Computed values

Al₂Rh [Fm3̄m, #225]; PBEsol; average volume per atom 16.4 Å^3/atom
ordered Hf₀.₅Ti₀.₅GeO₄ [C2/m, #12], -2% biaxial strain in the (010) plane; r2SCAN; average volume per atom 10.1 Å^3/atom
ordered In₀.₅Ga₀.₂₅Al₀.₂₅As [Pm, #6], -3% biaxial strain in the (100) plane; SevenNet-l3i5 (machine-learned potential); average volume per atom 25.6 Å^3/atom
ordered Zr₀.₂₅Ti₀.₇₅O₂ [Cm, #8]; PBEsol; average volume per atom 12.1 Å^3/atom
ordered InP₀.₅As₀.₅ [Pm, #6], -0.5% biaxial strain in the (001) plane; GFN1-xTB (tight binding); average volume per atom 27.1 Å^3/atom
ordered Hf₀.₅Zr₀.₅N [P4/mmm, #123], +2% uniaxial strain along [100]; LAK; average volume per atom 12.2 Å^3/atom
barium iron niobate (Ba₂FeNbO₆) [P4/mmm, #123], -3% biaxial strain in the (001) plane; PBE; average volume per atom 13.5 Å^3/atom
ordered W₀.₅Mo₀.₅ [Cmme, #67], +1% biaxial strain in the (010) plane; EAM (force field); average volume per atom 16.0 Å^3/atom
ScSbSeTe2 [R3m]; PBE+D3(BJ); average volume per atom 27.7 Å^3/atom
AlGaInSb₃ [P3m1, #156]; LDA; average volume per atom 30.0 Å^3/atom
BiGe₂S₈Sb₃ [C222, #21]; PBE; average volume per atom 23.9 Å^3/atom
Ge₂HfO₈Sn [Cm, #8]; PBE; average volume per atom 12.5 Å^3/atom
CPb₂SeTe₅ [P3m1, #156]; rVV10; average volume per atom 30.2 Å^3/atom
gamma-indium monoselenide; PET-MAD-S 1.6+D3(BJ) (machine-learned potential); average volume per atom 29.3 Å^3/atom
YTaO4 [Cmmm]; PBE; average volume per atom 13.4 Å^3/atom; vs observed: YTaO4 (P2/c): volume 12.22 Å³/atom (diffraction)
CaHf₂O₇Sr₂ [I4mm, #107]; PET-MAD-S 1.6 (machine-learned potential); average volume per atom 14.4 Å^3/atom